First-principles data

Q: What does GGA-PBE give for CoFe (space group P-6m2) (-1% biaxial strain in the (0001) plane)?
A: The lattice parameter along the a axis is 2.474 angstrom, the lattice parameter c is 4.234 angstrom, the crystal density is 8.490 g/cc, the average distance from each atom to its closest neighbor is 2.474 angstrom, the d_min(Fe–first shell) is 2.474 angstrom and the longest Fe–neighbour distance in the first coordination sphere is 2.554 angstrom.
Experiment gives unstrained CoFe (phase not stated) a density of 8.3 g/cm³ (Permendur, nominal 50% Co).

Q: What does GGA-PBEsol give for MgZnO2 (space group Cm)?
A: The lattice parameter along the a axis is 11.72 angstrom, the lattice parameter b is 3.267 angstrom, the lattice parameter c is 7.638 angstrom, the crystal density is 4.261 g/cc and the average distance from each atom to its closest neighbor is 1.973 angstrom.

Task: estimate the GGA-PBE result for TiSO5 (space group Pnma).
Answer: lattice parameter along the a axis 11.20 angstrom, lattice parameter b 5.304 angstrom, lattice parameter c 6.649 angstrom, crystal density 2.689 g/cc, average distance from each atom to its closest neighbor 1.568 angstrom and d_min(S–first shell) 1.467 angstrom
As measured, TiSO5 (Pnma) has a = 10.953, b = 5.152, c = 6.426 Å (298 K, diffraction, on the paper's own axes). As measured, TiSO5 (orthorhombic, Pmn21) has a density of 2.96 g/cm³.

Task: estimate the DFT-LDA result for Co3NiSi8 (space group Cmmm) (-0.5% biaxial strain in the (001) plane).
Answer: lattice parameter along the a axis 7.463 angstrom, lattice parameter b 10.54 angstrom, lattice parameter c 3.755 angstrom, crystal density 5.175 g/cc, average distance from each atom to its closest neighbor 2.277 angstrom and d_min(Co–first shell) 2.271 angstrom

Q: What does GGA-PBEsol give for tetragonal BaTiO3 (+2% biaxial strain in the (001) plane)?
A: The lattice parameter along the a axis is 4.038 angstrom, the lattice parameter c is 3.952 angstrom, the crystal density is 6.008 g/cc, the average distance from each atom to its closest neighbor is 2.115 angstrom, the d_min(Ti–first shell) is 1.868 angstrom and the (001) out-of-plane strain is -2.097 %.
In experiments on unstrained BaTiO3 (perovskite, P4mm), the density is 6.02 g/cm³. In experiments on unstrained BaTiO3 (tetragonal perovskite, P4mm), a = 3.996, c = 4.03 Å (polycrystal, XRD).

Q: What does PBE+D3(BJ) give for SnSSe (space group C2/m) (-1% uniaxial strain along [010])?
A: The lattice parameter along the a axis is 13.49 angstrom, the lattice parameter b is 3.714 angstrom, the lattice parameter c is 6.494 angstrom, the crystal density is 5.301 g/cc, the average distance from each atom to its closest neighbor is 2.630 angstrom and the d_min(Se–first shell) is 2.694 angstrom.

Task: estimate the PBE+D3(BJ) result for TaPtTe4 (space group P2/m).
Answer: lattice parameter along the a axis 5.821 angstrom, lattice parameter b 3.841 angstrom, lattice parameter c 6.983 angstrom, crystal density 9.431 g/cc, average distance from each atom to its closest neighbor 2.736 angstrom and lattice parameter β (conventional cell) 91.11 °

Task: estimate the r2SCAN meta-GGA result for Ge2Sn2Se3S (space group I4/mmm) (at 1 GPa).
Answer: lattice parameter along the a axis 5.769 angstrom, lattice parameter c 11.46 angstrom, crystal density 5.677 g/cc, average distance from each atom to its closest neighbor 2.837 angstrom and ⟨d⟩ from the Ge site to its 6 NNs 2.878 angstrom

Q: What does GGA-PBE give for orthorhombic LaInO3 (space group Pnma)?
A: The lattice parameter along the a axis is 6.011 angstrom, the lattice parameter b is 8.347 angstrom, the lattice parameter c is 5.770 angstrom, the crystal density is 6.923 g/cc and the average distance from each atom to its closest neighbor is 2.232 angstrom.
In the lab, LaInO3 (Pnma) shows a = 5.94, b = 8.216, c = 5.723 Å (295 K, diffraction, on the paper's own axes).

Q: What does GGA-PBEsol give for GeSiO4 (space group C2) (-1% biaxial strain in the (001) plane)?
A: The lattice parameter along the a axis is 4.931 angstrom, the lattice parameter b is 8.800 angstrom, the lattice parameter c is 8.480 angstrom, the crystal density is 2.974 g/cc, the average distance from each atom to its closest neighbor is 1.649 angstrom and the d_min(Si–first shell) is 1.610 angstrom.

Q: What does r2SCAN meta-GGA give for Ba2CuTeSe6 (space group I4/m) (at 0.5 GPa)?
A: The lattice parameter along the a axis is 6.734 angstrom, the lattice parameter c is 12.53 angstrom, the crystal density is 5.492 g/cc, the average distance from each atom to its closest neighbor is 2.710 angstrom, the d_min(Cu–first shell) is 2.385 angstrom and the longest Cu–neighbour distance in the first coordination sphere is 2.385 angstrom.

Q: What does GGA-PBEsol give for CoPtPd2Si4 (space group Pm)?
A: The lattice parameter along the a axis is 5.446 angstrom, the lattice parameter b is 3.419 angstrom, the lattice parameter c is 5.932 angstrom, the crystal density is 8.707 g/cc, the average distance from each atom to its closest neighbor is 2.353 angstrom and the lattice parameter β (conventional cell) is 90.43 °.

Q: What does GGA-PBEsol give for Sc5In2GaN8 (space group Cm) (+1.5% uniaxial strain along [100])?
A: The lattice parameter along the a axis is 21.17 angstrom, the lattice parameter b is 3.171 angstrom, the lattice parameter c is 5.487 angstrom, the crystal density is 5.766 g/cc, the average distance from each atom to its closest neighbor is 2.218 angstrom and the d_min(N–first shell) is 2.161 angstrom.

Q: What does GGA-PBE give for CrMn4Co10Si5 (space group R-3m)?
A: The lattice parameter along the a axis is 3.979 angstrom and the lattice parameter c is 48.73 angstrom.

Task: estimate the PBE+U result for Li2MgCrF7 (space group Ima2).
Answer: lattice parameter along the a axis 10.55 angstrom, lattice parameter b 6.785 angstrom and lattice parameter c 7.486 angstrom

Task: estimate the PBE+U result for Ba3RhFeO6 (space group R-3c).
Answer: lattice parameter along the a axis 10.17 angstrom and lattice parameter c 11.30 angstrom